formula, space group, system, functional, result, expt.
LiZrTe2(0001) surface, P-3m1, -, r2SCAN+rVV10, surface energy γ 0.52 J/m2, -
CaGaSiH, P3m1, -, HSE06, computed band-gap energy 0.73 eV, -
SrMnO3, Pm-3m, neutral vacancy on the O sublattice, r2SCAN, total magnetic moment difference (cell with one vacancy minus perfect cell) 0.00 μ_B, -
Hg3MoO6, R-3, -, HSE06, computed band-gap energy 1.46 eV, -
ThPd3Al2, P6/mmm, -, r2SCAN, atomic volume 18.0 A^3/atom, -
anhydrite (CaSO4), Cmcm, -, r2SCAN+rVV10, enthalpy of formation -2.44 eV per atom, "formation enthalpy = -342.4 kcal/mol (anhydrite, 298 K)"
"MoC on 2.8 nm HfO2 and 0.4 nm SiO2, oxygen plane with 1 F", -, -, LDA, gate threshold voltage -0.252 V; log₁₀ Jg -3.96 A/cm²; effective work function 3.95 eV; work per unit area to separate the interface into two free surfaces 2.27 J/m2, -
Sr2PtAg, Amm2, -, PBE, crystallographic density Dx 6.82 g/cm^3; formation energy with respect to competing phases 10 meV/atom; E_coh 3.40 eV per atom; DOS at the Fermi level 0.44 per eV per atom, -
CsIr2Si2, I4/mmm, -, r2SCAN, atomic volume 24.3 A^3/atom, -
FeOCl, P-3m1, -, r2SCAN+rVV10, computed minimum direct energy gap 1.19 eV, -
Tm3Cu4Sn4, C2/m, -, r2SCAN, crystallographic density Dx 9.35 g/cm^3; formation energy with respect to competing phases 22 meV/atom; DOS at the Fermi level 0.22 per eV per atom, -
SrSeO3, P21/m, -, rev-vdW-DF2, atomic volume 15.4 A^3/atom, "volume = 15.29 Å³/atom (295 K, diffraction)"
chalcopyrite LiAlTe2, -, -, r2SCAN+rVV10, net magnetization 0.00 μB/atom, -
Ca(H2PO2)2, C2/c, -, r2SCAN+rVV10, crystallographic density Dx 2.10 g/cm^3; formation energy with respect to competing phases 52 meV/atom; E_coh 4.37 eV per atom, density = 2.02 g/cm³ (monoclinic)
LaRhSi, P4/nmm, -, r2SCAN, atomic volume 22.0 A^3/atom, -
As2O5, C2/c, -, r2SCAN, atomic volume 11.4 A^3/atom, As2O5 (P212121): volume = 12.07 Å³/atom (diffraction)